Measurements on unstrained Ge2SSe (alloy, Pnma) find a band gap of 1.28 eV (optical absorption). When orthorhombic Ge$_2$SSe in Pmn2$_1$, no. 31 (-1.5% uniaxial strain along [100], other dimensions held) is calculated with r²SCAN, the calculated bandgap energy is 0.8 eV.

When TiMoRu3Co3 in P-4m2 is calculated with MACE-MPA-0 (machine-learned potential), the mean atomic volume is 13 Å³/atom.

When MgNi4O6 in Cmcm is calculated with r²SCAN, the highest spin moment of any atom is 1.410 μB.

When orthorhombic GeSi$_3$O$_8$ in Cmmm, no. 65 (-0.75% uniaxial strain along [010]) is calculated with PET-OMat-S (machine-learned potential), the mean atomic volume is 8 Å³/atom.

We ran PBE on In2AgSn in P-3m1 and found that its mass per unit volume is 7.619 g/cm3, its ⟨d$_{NN}$⟩ is 3.100 Å, its a-axis length is 3.348 Å, its lattice parameter c is 10.24 Å and its average nearest-neighbor distance at the 6-coordinate Ag site is 3.017 Å.

When monoclinic Ta$_8$Nb$_2$C$_5$ in C2/m, no. 12 (+4.5% uniaxial strain along [100]) is calculated with PBEsol, the D(E) averaged from about 0.4 eV below to about 0.4 eV above E$_F$ is 0.364 states/eV per atom, the energy relative to the unstrained structure is 30.27 meV/atom and the longitudinal stress in uniaxial tension (+) or compression (−) is 12.52 GPa.

We ran PBEsol on cubic Cu$_2$AuIn in F$\bar{4}$3m, no. 216 (at 8 GPa) and found that its D(E) averaged from about 0.2 eV below to about 0.2 eV above E$_F$ is 0.254 states/eV per atom and its avg. Fermi velocity v$_F$ is 13.07 10⁵ m/s.

We ran SevenNet-l3i5 (machine-learned potential) on trigonal MnRu$_2$CoGe$_2$ in P3m1, no. 156 and found that its formation energy per atom is -0.2 eV atom⁻¹.